DFT results

We ran HSE06 hybrid DFT on tetragonal magnesium gallium sulfide (space group P-42m) and found that its lowest optical phonon at the zone centre (negative if imaginary) is 108.9 cm⁻¹.
When CaZnO2 (space group Cmcm) is calculated with B1WC, the calculated smallest direct gap is 3.657 eV.
When tetragonal Nb4Mo (space group I4/m) is calculated with DFT (PBEsol), the volume is 17 Å³ per atom.
We ran HSE06 hybrid DFT on monoclinic HgZnCdSe3 (space group Cc) (-1% uniaxial strain along [010]) and found that its longest distance from Zn to its first shell of neighbours is 2.496 Å and its mean transverse strain is 0.330 %.
We ran DFT (PBEsol) on tetragonal dibarium silicate (space group I4/mmm) (remark: doubtful: two programs disagree under PBEsol) and found that its energy of formation is -2.8 eV per atom. Experimentally, Ba2SiO4 (Pnma) has a formation enthalpy of -544.8 kcal/mol.
When tetragonal MnSnN2 (space group I-42d) (on the lattice of ZnSnN2) is calculated with PBEsol+DMFT, the largest lasting moment of a d shell in the paramagnet is 4.678 μB and the largest instantaneous moment of a d shell is 4.714 μB.
When ZrAgPdAl (space group F-43m) is calculated with r2SCAN meta-GGA, the density is 8.023 g/cm³, the mean distance to the nearest neighbour is 2.817 Å, the lattice constant a is 6.505 Å and the mean distance from the Ag site to its 12 nearest neighbours is 2.962 Å.
We ran RPA@r²SCAN on TaMo4W (space group Amm2) and found that its energy of mixing from Ta5W and Mo5W in the Cmmm structure is -83.87 meV/atom.
When trigonal AuCuAl (space group P3m1) is calculated with MACE-MPA-0 (machine-learned potential), the lowest optical phonon at the zone centre (negative if imaginary) is 80.06 cm⁻¹.
We ran DFT (PBEsol) on Cd3ZnS3Se (space group Pm) and found that its volume is 24 Å³ per atom.
When rhombohedral LuScCS (space group R3m) is calculated with PET-OMat-S (machine-learned potential), the bulk modulus is 116 GPa.
We ran HSE06 hybrid DFT on alpha-cobalt metal (space group P63/mmc) (+1% uniaxial strain along [1-100]) (remark: doubtful: the cell isn't fully relaxed) and found that its volume is 12 Å³ per atom. As measured, unstrained Co (P63/mmc) has a volume of 11.07 Å³/atom (diffraction).